compound	symmetry	case	functional	remark	result	measured
RbTlIn2Cl4	P2/m	Na substituting for Rb, 1 in 4	HSE06	-	calculated widest gap near the Fermi level 2.954 eV; calculated gap between filled and empty levels 2.954 eV	-
SrN₆ (strontium nitride)	Fddd, No. 70	substitutional silicon on the nitrogen site (3-fold site), substituted fraction x = 1/36	HSE06	doubtful: the cell isn't fully relaxed	calculated widest gap near the Fermi level 1.641 eV; calculated gap between filled and empty levels 1.641 eV; net spin moment of the cell 1 μB; largest spin moment on one atom 0.215 μB	-
GaHgSbTe	R3m, No. 160	-	HISS	-	calculated widest gap near the Fermi level 0.662 eV; calculated gap between filled and empty levels 0.662 eV	-
Cs₂LiCrI₆ (cesium lithium chromium iodide)	P3̄m1, No. 164	-	HSE06	-	calculated widest gap near the Fermi level 1.994 eV; calculated gap between filled and empty levels 1.994 eV; largest spin moment on one atom 3.286 μB	-
MgPbSnS₃ (magnesium lead tin sulfide)	P3m1, No. 156	substitutional aluminum on the tin site, substituted fraction x = 1/4	HSE06	-	calculated widest gap near the Fermi level 0.763 eV; calculated gap between filled and empty levels 0.000 eV	-
LiNb₃O₈ (lithium triniobate)	P1, No. 1	neutral niobium vacancy defect (site 3 of 3), periodic cell with 36 atoms	HSE06	doubtful	calculated widest gap near the Fermi level 2.537 eV	undoped LiNb3O8 (P21/c): band gap = 3.76 eV (powder, diffuse reflectance)
InGaAl3Sb5	P1	Tl substituting for Al (site 3 of 3), 1 in 9	DD-RSH-CAM	-	calculated widest gap near the Fermi level 0.938 eV; calculated gap between filled and empty levels 0.938 eV	-
Y₂ZnO₄ (yttrium zinc oxide)	C2/m, No. 12	substitutional hafnium on the yttrium site (site 2 of 2), substituted fraction x = 1/8	r2SCAN	-	calculated widest gap near the Fermi level 1.831 eV; calculated gap between filled and empty levels 0.425 eV	-
VTaO₄ (vanadium tantalum oxide)	I4₁md, No. 109	substitutional zirconium on the tantalum site, substituted fraction x = 1/6	HSE06	-	calculated widest gap near the Fermi level 1.200 eV; calculated gap between filled and empty levels 1.200 eV; net spin moment of the cell 11 μB; largest spin moment on one atom 1.863 μB	-
2H-molybdenum disulphide	-	-	HSE06+D3(BJ)	-	calculated widest gap near the Fermi level 1.456 eV; calculated gap between filled and empty levels 1.456 eV	-
YSc₂In₃N₆ (yttrium scandium indium nitride)	Pmm2, No. 25	neutral scandium-on-indium antisite defect (site 3 of 3), periodic cell with 24 atoms	HSE06	-	calculated widest gap near the Fermi level 2.231 eV; calculated gap between filled and empty levels 2.231 eV	-
BeTe	R-3m	Se substituting for Te, 1 in 26	LDA	-	calculated widest gap near the Fermi level 1.797 eV; calculated gap between filled and empty levels 1.797 eV	undoped BeTe (zinc blende, F-43m): band gap = 2.8 eV (300 K, indirect, optical reflection)
3R-cuprous aluminate	-	-	HSE06	-	calculated widest gap near the Fermi level 3.598 eV; calculated gap between filled and empty levels 3.598 eV	-
high-pressure clinoenstatite (MgSiO3)	C2/c	Nb substituting for Si, 1 in 8	LDA	-	calculated widest gap near the Fermi level 3.699 eV; calculated gap between filled and empty levels 0.650 eV	undoped MgSiO3 (enstatite, Pbca): band gap = 8.8 eV (300 K, normal-incidence specular reflectance)
B₃P₂Sb	Imm2, No. 44	substitutional germanium on the boron site (next to 3 P and 1 Sb), substituted fraction x = 1/27	OFR2	-	calculated widest gap near the Fermi level 0.552 eV; calculated gap between filled and empty levels 0.000 eV	-
α-zinc phosphide	P4₂/nmc, No. 137	substitutional tungsten on the zinc site (site 1 of 3), substituted fraction x = 1/24	HSE06	-	calculated widest gap near the Fermi level 0.245 eV; calculated gap between filled and empty levels 0.245 eV	undoped Zn3P2 (P42/nmc): band gap = 1.5 eV
Al₇InPAs₇	Cm, No. 8	-	DD-RSH-CAM	-	calculated widest gap near the Fermi level 2.146 eV; calculated gap between filled and empty levels 2.146 eV	-
CdZn₂O₃ (cadmium zinc oxide)	Pm, No. 6	substitutional aluminum on the zinc site (site 2 of 4), substituted fraction x = 1/8	HSE06	-	calculated widest gap near the Fermi level 1.387 eV; calculated gap between filled and empty levels 0.000 eV	-
GaAl2P2As	I-4m2	Pb substituting for Al, 10% Pb	DD-PBE0	-	calculated widest gap near the Fermi level 1.165 eV; calculated gap between filled and empty levels 0.533 eV; net spin moment of the cell 1 μB; largest spin moment on one atom 0.109 μB	-
Cd3Zn2S3Te2	Cm	-	TPSSh	-	calculated widest gap near the Fermi level 0.718 eV; calculated gap between filled and empty levels 0.718 eV	-
ZnMg₂SSe₂	Cmc2₁, No. 36	-	WC	-	calculated widest gap near the Fermi level 2.218 eV; calculated gap between filled and empty levels 2.218 eV	-
LiCaN	P42/mmc	neutral Ca vacancy, 24-atom cell	HSE06	-	calculated widest gap near the Fermi level 0.666 eV; calculated gap between filled and empty levels 0.000 eV; largest spin moment on one atom 0.404 μB	-
Rb₂NaAlH₆ (rubidium sodium aluminum hydride)	Fm3̄m, No. 225	-	HSE06	-	calculated widest gap near the Fermi level 3.311 eV; calculated gap between filled and empty levels 3.311 eV	-
Al₂GaBAs₄	Pmm2, No. 25	substitutional germanium on the gallium site, substituted fraction x = 1/4	HSE06	-	calculated widest gap near the Fermi level 0.733 eV; calculated gap between filled and empty levels 0.000 eV	-